{"compound": "BAlAsSb", "space_group": "R3m", "method": "DFT (LDA)", "min. optical phonon freq. at Γ (imag. as negative) [1/cm]": 64.85}
{"compound": "orthorhombic tungsten dichloride dioxide", "space_group": "Pmc21", "method": "PBE0@PBE", "calculated energy band gap [eV]": 3.9, "observed": "WO2Cl2 (Cc): band gap 2.8 eV (UV-vis diffuse reflectance)"}
{"compound": "HfNbSe4", "system": "free-standing 2D crystal, +0.5% uniaxial strain in its plane, at right angles to a shortest lattice vector", "method": "DFT-PBEsol", "electron work function [eV]": 5.0}
{"compound": "rhombohedral In2Ga2Sb3P", "space_group": "R3m", "system": "+3% uniaxial strain along [11-20]", "method": "DFT (LDA)", "calculated energy band gap [eV]": 0.0}
{"compound": "germanium selenide", "system": "free-standing 2D crystal", "method": "DFT-PBE", "remark": "doubtful", "ionization energy [eV]": 5.6}
{"compound": "tetragonal Pb2Au", "space_group": "I4/mcm", "method": "DFT-PBEsol", "min. optical phonon freq. at Γ (imag. as negative) [1/cm]": 41.74}
{"compound": "monoclinic In5AlAs6", "space_group": "Cm", "system": "+3% uniaxial strain along [100]", "method": "PET-OMat-S (machine-learned potential)", "atomic volume [Å^3/atom]": 29}
{"compound": "MgLa2TiO6", "space_group": "P21/c", "method": "DFT (LDA)", "remark": "doubtful", "harmonic average of the effective mass of holes over crystal directions [m_e]": 1.151}
{"compound": "HfTiO4", "space_group": "P21/c", "method": "r2SCANh", "calculated energy band gap [eV]": 3.5, "observed": "HfTiO4 (orthorhombic, Pbcn): optical gap 3.42 eV (film, annealed, indirect allowed transition, XPS Hf:Ti 0.38:0.62, optical absorption)"}
{"compound": "orthorhombic Ga3AlP3Sb", "space_group": "Pmm2", "method": "PET-OMAD-S (machine-learned potential)", "min. optical phonon freq. at Γ (imag. as negative) [1/cm]": 59.75}
{"compound": "L12 MnPt3", "system": "at 3 GPa", "method": "DFT-PBE", "net magnetization [μ_B/atom]": 1.0, "observed": "MnPt3 (Pm-3m) at ambient pressure: saturation moment per atom 1.01 μB"}
{"compound": "face-centered cubic copper", "method": "DFT (LDA)", "remark": "doubtful", "compression modulus [GPa]": 198, "observed": "bulk modulus 139 GPa (single crystal, from elastic constants)"}
{"compound": "Mn4SeTe3", "space_group": "P-6m2", "method": "DFT-r2SCAN", "remark": "not the ground state", "D(E) averaged from about 0.2 eV below to about 0.2 eV above EF [states/eV per atom]": 0.474, "spin polarization near the Fermi level [%]": 26.94, "highest spin moment of any atom [Bohr magnetons]": 4.055}
{"compound": "rhombohedral GaAlO3", "space_group": "R3m", "method": "DFT-PBEsol", "harmonic average of the effective mass of holes over crystal directions [m_e]": 0.802}
{"compound": "trigonal InGa4AlN6", "space_group": "P3m1", "method": "DFT-r2SCAN", "calculated energy band gap [eV]": 1.2}
{"compound": "rhombohedral NaLiTaNbO6", "space_group": "R3", "method": "DFT-PBE", "harmonic average of the effective mass of holes over crystal directions [m_e]": 2.761}
{"compound": "monoclinic In2ScAlN4", "space_group": "Cm", "system": "+2% uniaxial strain along [100]", "method": "r2SCAN+rVV10", "harmonic average of the effective mass of holes over crystal directions [m_e]": 1.659, "E(ε) − E(0) [meV atom⁻¹]": 2.828, "uniaxial stress (tension positive) [GPa]": 3.464}
{"compound": "wurtzite silicon carbide", "system": "+0.75% biaxial strain in the (0001) plane", "method": "DFT-PBE", "calculated energy band gap [eV]": 2.4, "observed": "unstrained SiC (2H, P63mc): band gap 3.2 eV"}
{"compound": "rhombohedral Co3Cu3Sn2", "space_group": "R-3m", "method": "MACE-MPA-0 (machine-learned potential)", "arithmetic mean of the Voigt and Reuss shear moduli [GPa]": 33.24, "modulus of elasticity (Hill average) [GPa]": 92.84, "stiffness matrix element C11 [GPa]": 241.7, "stiffness matrix element C12 [GPa]": 106.0, "stiffness matrix element C13 [GPa]": 93.11, "stiffness matrix element C33 [GPa]": 278.2}
{"compound": "TiNb2N3", "space_group": "I4/mmm", "method": "DFT-r2SCAN", "density [g/cc]": 7.362, "avg. NN distance rNN [Å]": 2.129, "cell parameter a [Å]": 3.083, "c lattice constant [Å]": 13.08, "⟨dNN⟩ (Ti site, 6-fold coordination) [Å]": 2.145}
{"compound": "Ru3Si2", "space_group": "P-6m2", "method": "DFT-PBEsol", "formation energy per atom [eV atom⁻¹]": -0.1}
{"compound": "YAgTe2", "space_group": "P-421m", "system": "-2% uniaxial strain along [110]", "method": "DFT-PBEsol", "atomic volume [Å^3/atom]": 28}
{"compound": "trigonal InGa3Se4", "space_group": "P3m1", "method": "PBE+D3(BJ)", "stiffness matrix element C33 [GPa]": 38.30, "stiffness matrix element C44 [GPa]": 9.10, "ν_VRH": 0.256, "harmonic average of the effective mass of holes over crystal directions [m_e]": 0.181}
{"compound": "tetragonal MgCdS2", "space_group": "P4/mmm", "method": "DFT-HSE06", "calculated minimum direct energy gap [eV]": 2.560}